DFT results

Formula & Symmetry & System & Theory & Remark & Result & experimental value \\
\hline
CuO & P42/mnm & - & PBEsol & - & volume 11.7 Å³ per atom & CuO (C2/c): volume = 9.85 Å³/atom (diffraction) \\
infinite-layer CaCoO$_2$ & P4/mmm, no. 123 & -1% [100] uniaxial strain & PBE & - & lattice constant c 3.251 Å; density 4.653 g/cm³; mean distance to the nearest neighbour 2.040 Å; shortest distance from O to its first shell of neighbours 1.882 Å; longest distance from O to its first shell of neighbours 1.910 Å; mean transverse strain 0.338 % & - \\
Hf$_4$ZrC$_2$N$_3$ & Imm2, no. 44 & - & PBE & - & volume 12.1 Å³ per atom & - \\
SrCaTiO$_4$ & I4mm, no. 107 & -3% equibiaxial strain in (001) & rigid-ion Morse (force field) & - & energy relative to the unstrained cell 17.34 meV/atom; mean in-plane stress, positive in tension -7.519 GPa & - \\
Ba2BiTaO6 & P4/mmm & - & PBE & - & formation energy -2.35 eV per atom & - \\
Li$_{12}$Bi$_4$SO$_{11}$ & Amm2, no. 38 & - & PBE+D3(BJ) & - & density of states within about 0.4 eV of the Fermi level 0.207 states/eV per atom & - \\
GeSiO$_4$ & C2, no. 5 & -0.75% equibiaxial strain in (001) & HSE06@PBE & - & calculated smallest direct gap 5.946 eV & - \\
PbSi$_4$C$_4$Sn & Imm2, no. 44 & - & PBE+D3(BJ) & doubtful: it includes the strain energy of another functional's geometry & formation energy 0.22 eV per atom & - \\
HfGeSi4N8 & Pm & - & GFN1-xTB (tight binding) & doubtful & electron effective mass 3.15 electron masses & - \\
Li$_4$YTaO$_6$ & C2, no. 5 & - & PBEsol & - & lattice constant a 5.284 Å; lattice constant b 9.162 Å; lattice constant c 5.369 Å; density 5.377 g/cm³; mean distance to the nearest neighbour 2.044 Å; β of the conventional cell 110.7 ° & - \\
iron orthovanadate (FeVO$_4$) & Cmmm, no. 65 & - & TPSS & doubtful: it includes the strain energy of another functional's geometry & formation energy -1.78 eV per atom & FeVO4 (P-1): formation enthalpy = -277.72 kcal/mol (298 K) \\
WMo$_3$ & P4/mmm, no. 123 & - & r2SCAN & - & density of states within about 0.2 eV of the Fermi level 0.479 states/eV per atom & - \\
ScZn$_2$Te$_3$H & P$\bar{6}$m2, no. 187 & - & PBEsol & - & density 6.675 g/cm³; mean distance to the nearest neighbour 2.636 Å; lattice constant a 3.878 Å; lattice constant c 10.69 Å; mean distance from the H site to its 3 nearest neighbours 2.239 Å & - \\
HgCd$_2$S$_2$Se & P3m1, no. 156 & -2.4% biaxial (0001) strain at constant perpendicular cell length & LAK & - & energy relative to the unstrained cell 12.76 meV/atom; mean in-plane stress, positive in tension -3.127 GPa & - \\
MnHfSi & Cmcm & - & r2SCAN & doubtful & volume 15.3 Å³ per atom & - \\
tetragonal calcium titanium trioxide & I4/mcm, no. 140 & +1.5% [100] uniaxial strain & PET-MAD-S 1.6 (machine-learned potential) & - & volume 11.3 Å³ per atom & unstrained CaTiO3 (I4/mcm): volume = 11.76 Å³/atom (298 K, diffraction) \\
BaCaTi2O6 & P4/mmm & +1.5% biaxial strain in the (001) plane & PBE & - & calculated smallest direct gap 2.034 eV & - \\
Nb$_2$WMoO$_8$ & Pmmm, no. 47 & - & PBEsol & - & formation energy -2.27 eV per atom & - \\
CdZn$_2$S$_3$ & P3m1, no. 156 & - & Stillinger-Weber (force field) & - & bulk modulus 82 GPa & - \\
ZrMoN2 & P-6m2 & - & r2SCAN & - & density of states within about 0.2 eV of the Fermi level 0.407 states/eV per atom & - \\
HfReS$_2$Se$_2$ & - & nanosheet & PBEsol & - & mean distance to the nearest neighbour 2.450 Å; height between the outermost atoms 3.306 Å; lattice constant a 3.318 Å; lattice constant b 5.824 Å; mean distance from the Hf site to its 6 nearest neighbours 2.569 Å & - \\
Cd3PSb & Pmm2 & -1% biaxial strain in the (001) plane & PBEsol & - & longest distance from Cd to its first shell of neighbours 3.549 Å; strain normal to the (001) plane 1.066 % & - \\
RuBiFe2O6 & R3 & - & PET-OMat-S (machine-learned potential) & not the ground state; without LO-TO splitting & highest zone-center phonon 554 cm⁻¹ & - \\
Zr3Ge3Si6N16 & P1 & - & PET-OMat-S+D3(BJ) (machine-learned potential) & - & lowest optical phonon at the zone centre (negative if imaginary) 105.6 cm⁻¹ & - \\
cubic tungstia & - & - & r2SCAN & doubtful & calculated smallest direct gap 2.036 eV & WO3 (P21/c): smallest direct gap = 3.5 eV (direct optical gap, photoelectrochemical) \\
rock-salt silver monobromide & - & -0.5% equibiaxial strain in (111) & GFN1-xTB (tight binding) & without LO-TO splitting & highest zone-center phonon 68 cm⁻¹ & unstrained AgBr (Fm-3m): highest zone-centre phonon = 85 cm⁻¹ (25 K, far-infrared reflection) \\
Fe$_3$AlB & Pm$\bar{3}$m, no. 221 & - & PBEsol & - & volume 10.8 Å³ per atom & - \\
TiGe & F$\bar{4}$3m, no. 216 & - & HSEsol & doubtful: the step to a band edge, which was taken from another method's bands, may not hold here & calculated band gap 0.66 eV & - \\
Al2Te3 & R3 & - & HSE06@PBE & - & calculated band gap 1.39 eV & Al2Te3 (phase not stated): band gap = 2.5 eV \\
SnNbS2Se2 & P3m1 & - & PBE+D3(BJ) & - & density 5.646 g/cm³; mean distance to the nearest neighbour 2.585 Å; lattice constant a 3.507 Å; lattice constant c 11.97 Å; mean distance from the Nb site to its 6 nearest neighbours 2.561 Å & - \\
Ta & Im-3m & - & PBEsol & - & bulk modulus 206 GPa & bulk modulus = 196.3 GPa (bcc, polycrystal, 298 K) \\
In$_2$NSb & P$\bar{4}$m2, no. 115 & - & vdW-DF-cx & - & volume 24.5 Å³ per atom & - \\